tetragonal NbO6Pb2Sn (#123) by r2SCAN meta-GGA -> electronic density of states near the Fermi level (within about 0.2 eV) 0.366 states/eV per atom
cubic NiSb (#225) by TPSS -> cell volume per atom 17.7 Å³ per atom; vs experimental value: NiSb (P63/mmc): volume = 17.22 Å³/atom (diffraction)
magnesite (MgCO3) (R-3c) by GGA-PBE -> a 4.685 Å, unit cell dimension c 15.18 Å, mass density 2.912 g/cm³, mean nearest-neighbour distance 1.463 Å, minimum first-shell distance around Mg 2.126 Å, maximum first-shell Mg–neighbour separation r_max 2.126 Å; vs experimental value: a = 4.633, c = 15.016 Å (magnesite, synthetic), density = 3 g/cm³ (magnesite, specific gravity)
trigonal MoSTaTe3 (#156) by rev-vdW-DF2 -> cell volume per atom 24.2 Å³ per atom
tetragonal CCrMo (#119) by PET-OMat-S (machine-learned potential) (remark: without LO-TO splitting) -> ω_max(Γ) 782 cm^-1
tetragonal O6RuSnSr2 (#87), -1.6% uniaxial strain along [001] by GGA-PBE -> total magnetic moment per atom 0.20 μB per atom
WMoO6 (Pmm2), at 10 GPa by GGA-PBE -> cell volume per atom 13.5 Å³ per atom
stannite Cu2ZnGeSe4 (I-42m), +1.5% biaxial strain in the (001) plane by GGA-PBEsol -> cell volume per atom 21.7 Å³ per atom; vs experimental value: unstrained Cu2ZnGeSe4 (I-42m): volume = 21.73 Å³/atom (diffraction)
monoclinic Co2IrPtSi4 (#6) by r2SCAN meta-GGA -> cell volume per atom 13.1 Å³ per atom
monoclinic CuMo9Ti2 (#12) by SevenNet-0 (machine-learned potential) -> cell volume per atom 15.5 Å³ per atom
tetragonal Al2As3Ga (#119), -2% biaxial strain in the (001) plane by GGA-PBE -> cell volume per atom 23.1 Å³ per atom
orthorhombic BiPS4 (#63) by DFT-LDA -> harmonic average of the effective mass of holes over crystal directions 1.142 m0
hexagonal As2LuPZn3 (#187), +0.5% uniaxial strain along [0001] by DFT-LDA -> calculated bandgap energy 0.61 eV
monoclinic GeN8Si5 (#6), +1.2% uniaxial strain along [010] by GGA-PBEsol -> cell volume per atom 10.9 Å³ per atom
cubic Mg4O7Te (#216), -2.4% biaxial strain in the (001) plane by GGA-PBEsol -> strain-induced change in total energy 4.802 meV atom⁻¹, mean in-plane stress σ∥ (positive = tensile) -2.493 GPa
tetragonal Ba2O6SbTa (#123) by GGA-PBE -> ΔEf -2.47 eV/atom
CoPtAl2 (P4/mmm) by GGA-PBEsol (remark: doubtful: it includes the strain energy of another functional's geometry) -> ΔEf -0.75 eV/atom
NbIr (P4/mmm) by GGA-PBEsol -> ρλ perpendicular to the c-axis 5.580 10⁻¹⁶ Ω m², ρλ figure of merit for c-axis transport 6.054 10⁻¹⁶ Ω m²
cubic CdMg3S4 (#215), -3% biaxial strain in the (111) plane by GGA-PBEsol -> cell volume per atom 22.3 Å³ per atom
tetragonal O4TaY (#115) by revTPSS -> cell volume per atom 11.5 Å³ per atom; vs experimental value: O4TaY (P2/c): volume = 12.21 Å³/atom (diffraction)
monoclinic Al4SSeTe2 (#6), +0.5% biaxial strain in the (100) plane by GGA-PBE -> electron band mass 0.56 m0
Sr2SnS4 (Ama2), +2.4% biaxial strain in the (010) plane, other dimensions held by mBJ -> harmonic average of the effective mass of holes over crystal directions 1.374 m0
orthorhombic Mo6NbW (#47), +3.6% uniaxial strain along [100], other dimensions held by GGA-PBE (remark: doubtful) -> strain-induced change in total energy 26.39 meV atom⁻¹
orthorhombic AlRu3 (#71) by GGA-PBEsol -> calculated bandgap energy 0.00 eV
tetragonal NbP (#109), +3% uniaxial strain along [001], other dimensions held by optB88-vdW -> strain-induced change in total energy 11.29 meV atom⁻¹, applied uniaxial stress (σ > 0 for tension) 7.124 GPa
trigonal AlCsMo2O8 (#164) by GGA-PBEsol -> ΔEf -2.36 eV/atom
NaCl-type AsSn, +3.6% shear strain between [110] and [001] by GGA-PBE -> electronic density of states near the Fermi level (within about 0.2 eV) 0.349 states/eV per atom, average Fermi velocity 13.79 10⁵ m/s
AlAs, at 2 GPa by GFN1-xTB (tight binding) -> cell volume per atom 21.1 Å³ per atom; vs experimental value: AlAs (F-43m) at ambient pressure: volume = 22.67 Å³/atom (diffraction)
orthorhombic O8TiZr3 (#25) by r2SCAN meta-GGA (remark: doubtful: it includes the strain energy of another functional's geometry) -> ΔEf -3.61 eV/atom
cubic C3GeSi4 (#215), +1% uniaxial strain along [111] by DFT-LDA (remark: doubtful) -> electronic density of states near the Fermi level (within about 0.2 eV) 0.106 states/eV per atom
orthorhombic HfO8Ti2V (#35), -0.5% biaxial strain in the (100) plane by optB86b-vdW -> maximum site-projected spin moment 0.885 Bohr magnetons
orthorhombic CoCuGe2 (#31) by GGA-PBE -> calculated bandgap energy 0.00 eV